DFT results

| crystal | space group | method | remark | mean atomic volume [Å³ per atom] | experimental value |
|---|---|---|---|---|---|
| Ba2PtSi | Amm2 | GGA-PBEsol | - | 30.0 | - |
| AuAlTe2 | I-42d | r²SCAN | - | 30.0 | - |
| magnesium manganese telluride (MgMnTe$_{2}$) | P$\bar{4}$m2 | SCAN+rVV10 | not the ground state | 32.3 | - |
| Rh-Co-Ni compound Rh$_{8}$CoNi | P2/m | r²SCAN | doubtful | 13.3 | - |
| YCuSTe | P2$_{1}$/c | GGA-PBEsol | - | 20.7 | - |
| Hf2Cu2GeSiBiSb | I212121 | GGA-PBEsol | - | 18.2 | - |
| ordered InP$_{0.5}$Sb$_{0.5}$ | C2 | HSE | - | 30.0 | - |
| Pt4Au | I4/m | EAM (force field) | - | 16.0 | - |
| molybdenum tungsten silicide (Mo$_{4}$W$_{2}$Si$_{3}$) | C2 | r²SCAN | - | 17.6 | - |
| pyrite-type tin dioxide | Pa$\bar{3}$ | DFT-LDA | - | 11.1 | SnO2 (P42/mnm): volume = 11.91 Å³/atom (diffraction) |
| Ca3MnCo2Ru3P6 | F222 | PET-OMat-S (machine-learned potential) | - | 15.5 | - |
| LaPd4Ge2 | P42/mnm | GGA-PBEsol | - | 17.2 | - |
| Mn4Co6SiGe | Amm2 | GGA-PBEsol | - | 11.1 | - |
| Cu$_{2}$CdGeSe$_{2}$Te$_{2}$ | P1 | r²SCAN | - | 25.8 | - |
| Mo-Co compound MoCo$_{8}$ | I4/mmm | GGA-PBEsol | - | 10.7 | - |
| magnesium cadmium mercury telluride (MgCd$_{2}$HgTe$_{4}$) | I$\bar{4}$ | r²SCAN | - | 34.8 | - |